[PET-OMAD-S (machine-learned potential)] ScTiN2 (P3m1): B0 = 232 GPa
[PBE+rVV10L] TiMo (Cmmm), (100)-oriented surface, 4.8 Å thin film (remark: doubtful: it includes the strain energy of another functional's geometry): surface energy = 2.70 J/m²
[revTPSS] CoNiSi4 (P4/mmm), Ru-for-Co substitution (Ru_Co), 1/4 substitution (remark: doubtful: it includes the strain energy of another functional's geometry): energy of substitution = 0.98 eV
[HSE06@PBE] SiO2, thin film exposing the (001) face, around 9 angstroms thick, outermost oxygen swapped out for sulfur: calculated band gap Eg = 4.20 eV
[GGA-PBEsol] ordered CdTe0.75S0.25 (P-43m): atomic volume = 31.7 Å³/atom
[PET-OMat-S (machine-learned potential)] In4AlSbAs4 (P1): atomic volume = 29.5 Å³/atom
[r2SCAN+D3(BJ)] Sn2SSe2Te (Pm), two-dimensional structure, 1L (remark: doubtful): EA = 5.47 eV
[GGA-PBEsol] WSSe, two-dimensional structure (remark: doubtful): ionisation energy = 5.82 eV
[GGA-PBEsol] ordered Sn0.25Ge0.125Si0.625 (Cm), neutral vacant Sn site (Va_Sn) (site 3 of 4), periodic cell with 48 atoms: average displacement of first-nearest-neighbor atoms away from the defect site = -0.733 Å, maximum host-atom displacement = 0.861 Å
[r²SCAN] tetragonal double perovskite Sr2GaSbO6, neutral vacant O site (Va_O) (4-fold site), periodic cell with 40 atoms: average displacement of first-nearest-neighbor atoms away from the defect site = 0.003 Å, maximum host-atom displacement = 0.217 Å
[GGA-PBEsol] alpha-Ta2C, O-for-C substitution (O_C), 1/9 substitution: energy of substitution = -1.46 eV
[DFT-LDA] Mg2CdC3N6 (C2/m): atomic volume = 11.3 Å³/atom
[MACE-MPA-0 (machine-learned potential)] CsErSe3S (Aem2) (remark: not the ground state): formation energy = -1.17 eV per atom
[PBE0@PBE] SnZnSe2 (R3m), sheet, 3 layers: calculated minimum direct band gap = 1.495 eV
[GGA-PBEsol] Na8TiSiO8 (P1): density = 2.657 g/cm3, average distance from each atom to its closest neighbor = 1.997 Å, unit cell dimension a = 5.660 Å, b = 5.671 Å, unit-cell edge length c = 8.585 Å, Si–neighbour distance averaged over the 4 closest atoms = 1.672 Å
[GGA-PBEsol] ordered Sn0.5Ge0.5O2 (P21/c), (001)-oriented surface, 10.2 Å thin film: average distance from each atom to its closest neighbor = 1.880 Å, slab thickness d between the centres of the outermost atoms = 9.369 Å, shortest nearest-neighbor distance = 1.770 Å
[DFT-LDA] lautite (CuAsS) (Pnma) (remark: doubtful: it includes the strain energy of another functional's geometry): formation energy = -0.19 eV per atom [measured: formation enthalpy -64.3 kJ/mol, or -0.222 eV per atom (at 298 K, by electromotive force measurements)]
[RPBE] MoNiSi (F-43m): average DOS within approximately ±0.4 eV of the Fermi level = 1.029 states/eV per atom, DOS spin polarization near EF = 16.96 %, highest spin magnetic moment among all atomic sites = 0.990 μ_B
[PET-MAD-S 1.6 (machine-learned potential)] SrCdSi3 (I4mm): formation energy = -0.06 eV per atom
[r²SCAN] ordered Sn0.125Ge0.25Si0.625 (Amm2): calculated band gap Eg = 0.00 eV
[PBE+D3] NaLiS (F-43m): Hill shear modulus = 16.83 GPa, Hill Young's modulus EH = 43.59 GPa, elastic stiffness constant C11 = 68.08 GPa, elastic stiffness constant C12 = 19.02 GPa, elastic stiffness constant C44 = 13.03 GPa, Poisson's ratio νH in the Hill approximation = 0.295
[HSE06@PBE] orthorhombic SnSe (Pnma), two-dimensional structure, 4-layer: calculated minimum direct band gap = 1.309 eV [measured: bulk SnSe (orthorhombic (GeS-type, Pnma)): smallest direct gap 1.07 eV (single crystal, 20 K, photoreflectance)]
[GGA-PBEsol] Si6Sn5Ge (P31m): formation energy = 0.14 eV per atom
[r2SCAN+D3(BJ)] In6SbAs2P3 (P31m), (10-10)-oriented surface, 19.5 Å thin film: ionisation energy = 4.99 eV